Calculated properties

- Yb₂Ti₂O₇ [No. 227]: B3LYP G_iso 108 GPa, orientation-averaged Young's modulus 276 GPa, isotropic Poisson ratio ν 0.271, C11 367 GPa, C12 118 GPa, C13 118 GPa
- monticellite (CaMgSiO4) [Pnma]: r2SCAN G_iso 59.6 GPa, orientation-averaged Young's modulus 152 GPa, isotropic Poisson ratio ν 0.273, C11 157 GPa, C33 234 GPa, C44 64.5 GPa [lab value: shear modulus 55.2 GPa (monticellite (olivine), single crystal, 298 K, isotropic average)]
- ferroelectric LiNbO₃: r2SCAN+rVV10 G_iso 70.5 GPa, orientation-averaged Young's modulus 177 GPa, isotropic Poisson ratio ν 0.258, C11 215 GPa, C12 66.0 GPa, C13 73.9 GPa [lab value: shear modulus 66.86 GPa (trigonal, single crystal, 298 K, Hill average of single-crystal constants, adiabatic, ultrasonic pulse), Young's modulus 170 GPa, Poisson's ratio 0.258 (trigonal, single crystal, 293 K, Hill average of single-crystal constants, adiabatic, resonance), C11 203 GPa (single crystal, constant field), C12 53 GPa (single crystal), C13 68.2 GPa (296 K, ultrasonic velocities)]
- Zr₂SnC MAX phase: vdW-DF3-opt2 G_iso 84.8 GPa, orientation-averaged Young's modulus 211 GPa, isotropic Poisson ratio ν 0.242, C11 235 GPa, C12 68.4 GPa, C13 94.4 GPa [lab value: Young's modulus 178 GPa (211 MAX phase)]